Computed values

According to r2SCAN meta-GGA, B32 LiZn has a ρ$_{calc}$ of 4.24 g cm⁻³, a cohesive energy per atom of 1.73 eV per atom and a total density of states (TDOS) at E$_{F}$ of 0.29 per eV per atom.
At the DFT (PBE) level, K$_{2}$NiSb$_{2}$ (Cmcm, #63) shows a calculated band gap of 0.00 eV.
According to r2SCAN meta-GGA, ZrCrP (P-62m, #189) has a formation energy from the elements of -0.96 eV per atom.
According to r2SCAN+rVV10, CS$_{3}$Cl$_{4}$ (P-1, #2) has a calculated lowest direct bandgap of 2.67 eV.
At the r2SCAN+rVV10 level, KLi2WO3F3 (Immm) shows a net magnetization of 0.00 Bohr magnetons per atom.
According to r2SCAN+rVV10, Sr$_{2}$PI (R-3m, #166) has a ρ$_{calc}$ of 4.05 g cm⁻³, an energy above the convex hull of competing phases of -75 meV/atom and a cohesive energy per atom of 3.90 eV per atom.
At the DFT (PBE) level, Pd$_{2}$AuHg (Fm-3m, #225) shows a volume of 17.3 Å3/atom.
At the HSE06 hybrid DFT level, ScCmO$_{3}$ (Pnma, #62) shows a calculated lowest direct bandgap of 5.80 eV.
At the r2SCAN meta-GGA level, AcPaO$_{4}$ (P4/mmm, #123) shows a volume of 14.7 Å3/atom.
At the r2SCAN meta-GGA level, CdMnSe$_{2}$ (P3m1, #156) shows a maximum local magnetic moment of 4.31 Bohr magnetons, a magnetisation μ$_{0M}$ of 0.00 T and an energy by which FM order is favored over the best competing order of -61 meV per magnetic atom.
At the r2SCAN meta-GGA level, Lu2PtAl3 (P63/mmc) shows a volume of 18.3 Å3/atom.
According to PBEsol+DMFT at 600 K with a fixed double counting, paramagnetic, Co$_{2}$NbGa (Fm-3m, #225) (double counting: fixed, kelvin: 600) has a gap in the paramagnetic DMFT spectral function of 0.0 eV, a DMFT mass renormalization of 2.0, an electronic specific heat coefficient γ per formula unit from dynamical mean-field theory of 28.5 mJ/(mol K²), a largest long-lived local moment along one axis in paramagnetic DMFT of 0.6 Bohr magnetons and a largest DMFT instantaneous on-site magnetic moment (z component) of 1.69 Bohr magnetons.
At the r2SCAN+rVV10 level, Zn$_{5}$(ClO$_{4}$)(NO$_{3}$)$_{9}$ (P1, #1) shows a formation energy from the elements of -0.57 eV per atom.
According to HSE06 hybrid DFT, Tl$_{2}$O$_{2}$F (C2/m, #12) has a calculated band gap of 1.65 eV.
At the DFT (PBE) level, KAu$_{2}$ (I4/mmm, #139) shows a volume of 28.3 Å3/atom. When KAu2 (P63/mmc) is measured, the volume is 22.34 Å³/atom (diffraction).
According to r2SCAN with independent particles and HSE06's gap, at 589 nm, BeGaAsTe (P1, #1) (gap: HSE06, wavelength: 589, thickness: 500) has a refractive index at 589 nm (for photon energies below the direct gap) of 3.29 and a Δn at 589 nm (for hν < direct E$_{g}$) of 0.066.
According to r2SCAN meta-GGA, cubic perovskite cesium strontium chloride (NM calculation) has a volume of 36.5 Å3/atom.
At the r2SCAN meta-GGA level, Cd2SiS4 (I-4) shows a volume of 23.2 Å3/atom.
According to DFT (PBE), perovskite NaSbO3 (Pnma) has a volume of 11.8 Å3/atom. Experiment gives NaSbO3 (Pnma) a volume of 11.21 Å³/atom (diffraction).
At the r2SCAN meta-GGA level, CeNb$_{3}$O$_{9}$ (Ima2, #46) shows a volume of 14.0 Å3/atom.
According to HSE06 hybrid DFT, ordered Ga$_{0.8}$Al$_{0.2}$As (I-4m2, #119) has a calculated band gap of 1.59 eV. Experiment gives Ga0.8Al0.2As (alloy, F-43m) a band gap of 1.76 eV (film, low temperature, -400 mV bias, photocurrent onset).
According to r2SCAN meta-GGA, UFeNiSi$_{2}$ (P4/nmm, #129) has a formation energy from the elements of -0.56 eV per atom.
According to r2SCAN+U, Ca$_{5}$MnO$_{6}$ (C2/m, #12) has a net magnetization of 0.00 Bohr magnetons per atom.
According to r2SCAN meta-GGA, U2Si (C2/m) has a maximum local magnetic moment of 0.77 Bohr magnetons, a magnetisation μ$_{0M}$ of 0.00 T, a spin polarization ratio at the Fermi energy (absolute value) of 0.0 % and an energy by which FM order is favored over the best competing order of -13 meV per magnetic atom.
At the r2SCAN+U level, Sr3MnNb2O9 (P321) shows a volume of 13.2 Å3/atom.
According to r2SCAN+rVV10, ScSn$_{2}$NbO$_{6}$ (R3m, #160) has a volume of 13.7 Å3/atom.
At the DFT (PBE) level, NaCl-type rubidium iodide shows a net magnetization of 0.00 Bohr magnetons per atom.
At the r2SCAN meta-GGA level, EuCuF4 (I4/mcm) shows a net magnetization of 1.00 Bohr magnetons per atom.
At the DD-r2SCANH level, ScB$_{2}$CO$_{6}$ (P1, #1) shows an energy by which the lowest direct gap exceeds the band gap with the DD-r2SCANH functional of 0.03 eV.
At the a test of r2SCAN+U's magnetic order (no splitting calculated) level, NiCrVO5 (C2/c) shows a mean AM spin splitting at the HSE06 level of 0.000 eV.
According to r2SCAN+rVV10, Sr$_{2}$ZnO$_{2}$I$_{2}$ (Cmce, #64) has a G of 23 GPa and a Young modulus of 55 GPa.
According to r2SCAN meta-GGA, LiMnP (P4/nmm, #129) has a maximum local magnetic moment of 3.83 Bohr magnetons, a magnetisation μ$_{0M}$ of 0.00 T and an energy by which FM order is favored over the best competing order of -526 meV per magnetic atom.